{"compound": "GeSi₅", "space_group": "P3m1", "method": "GFN1-xTB (tight binding)", "volume [Å³/atom]": 22}
{"compound": "fcc Au", "method": "PET-OMat-S (machine-learned potential)", "volume [Å³/atom]": 18, "experiment": "volume 16.88 Å³/atom (293 K, diffraction)"}
{"compound": "MgFe2O4", "space_group": "I41/amd", "method": "PBEsol", "lattice constant a [Å]": 5.908, "lattice constant c [Å]": 8.593, "density [g/cm³]": 4.429, "mean distance to the nearest neighbour [Å]": 1.990, "shortest distance from O to its first shell of neighbours [Å]": 1.984, "longest distance from O to its first shell of neighbours [Å]": 2.055, "experiment": "MgFe2O4 (spinel, Fd-3m): density 4.52 g/cm³ (given as specific gravity)"}
{"compound": "Ru₃Ni", "space_group": "Immm", "system": "keeping the Ru₃Al lattice", "method": "PBEsol", "mean distance to the nearest neighbour [Å]": 2.469, "mean distance from the Ni site to its 14 nearest neighbours [Å]": 2.755}
{"compound": "cubic Laves phase NaAu₂", "system": "pressure: 7.5 GPa", "method": "LDA (VWN)", "remark": "doubtful", "density of states within about 0.2 eV of the Fermi level [states/eV per atom]": 0.215}
{"compound": "Y₂O₃", "space_group": "P2₁/m", "system": "(010)-plane biaxial strain: +1.5%, cell clamped out of plane", "method": "PBE", "mean electron mass [m_e]": 1.04}
{"compound": "tetragonal HfO₂", "system": "(001) in-plane biaxial strain of +1.5%", "method": "PBE", "theoretical band gap [eV]": 4.3, "experiment": "unstrained HfO2 (phase not stated): band gap 5.65 eV (indirect)"}
{"compound": "1T-RhTe₂", "method": "RPBE", "density of states within about 0.2 eV of the Fermi level [states/eV per atom]": 0.598, "mean Fermi velocity [10⁵ m/s]": 5.349}